Calculated properties

Sr2Cu2HfSe5 (C2/m) by MACE-MPA-0 (machine-learned potential) => volume 23.9 Å³ per atom
In2AlP2Sb (P-3m1) by r2SCAN meta-GGA => volume 21.5 Å³ per atom
HfV3P2 (I4mm), biaxially strained by +1.5% in the (110) plane by DFT (PBEsol) => volume 14.0 Å³ per atom
CaO (calcium oxide) (P63/mmc) by r2SCAN meta-GGA => volume 13.9 Å³ per atom [measured: CaO (Fm-3m): volume 13.95 Å³/atom (298 K, diffraction)]
AgF (silver fluoride) (P63/mmc), biaxially strained by -1.2% in the (0001) plane by PET-OMat-S (machine-learned potential) => volume 15.0 Å³ per atom [measured: unstrained AgF (Fm-3m): volume 14.89 Å³/atom (diffraction)]
Mg2NiAg3 (R-3m) by r2SCAN meta-GGA => volume 17.6 Å³ per atom
Mg3MoO6 (R3) by OFR2 => volume 10.4 Å³ per atom
sellaite (magnesium fluoride) by DFT-LDA => volume 10.7 Å³ per atom [measured: volume 10.88 Å³/atom (diffraction)]
Pt5Sn (P-1) by PET-OMat-S (machine-learned potential) => volume 16.4 Å³ per atom
Ba4SrAu2O8 (I4/mmm) by DFT-LDA => volume 16.1 Å³ per atom
Mg2NiN2 (C2/m) by HSE06 hybrid DFT => volume 12.2 Å³ per atom
YScIn2N4 (P4mm) by DFT (PBEsol) => volume 12.7 Å³ per atom
TiRu2NiAl2 (Cmmm) by r2SCAN meta-GGA => volume 13.2 Å³ per atom
Mg2CdO3 (P-3m1), +1.6% biaxial strain in the (10-10) plane by mBEEF => volume 10.8 Å³ per atom
ordered AlAs0.4Sb0.6 (R3m) by DFT (PBEsol) => volume 26.6 Å³ per atom
GeSiN2O (Cm) by PET-MAD-S 1.6+D3(BJ) (machine-learned potential) => volume 12.7 Å³ per atom
AgCuZnAl (P4mm) by MS-PBEl => volume 14.2 Å³ per atom
GeS2 (germanium disulfide) (P41212) by AM05 => volume 24.2 Å³ per atom [measured: GeS2 (I-42d): volume 22.88 Å³/atom (diffraction)]
MnTiF6 (manganese hexafluorotitanate) (Fm-3m), uniaxial [111] strain of -2% by HSE06 hybrid DFT => volume 15.7 Å³ per atom
ordered In0.6Al0.4As (R3m), uniaxial [0001] strain of +4.5% by r2SCAN meta-GGA => volume 26.9 Å³ per atom
IrCo2Al3 (P4/mmm) by HSE03 (remark: doubtful) => volume 12.2 Å³ per atom
Si3Ge2Sn (I-4m2), +1.2% uniaxial strain along [001] by DFT (PBEsol) => volume 23.1 Å³ per atom
ScClI2 (C2/m) by rev-vdW-DF2 => volume 35.6 Å³ per atom
In3AlSbPAs2 (Cm) by DFT-LDA => volume 26.9 Å³ per atom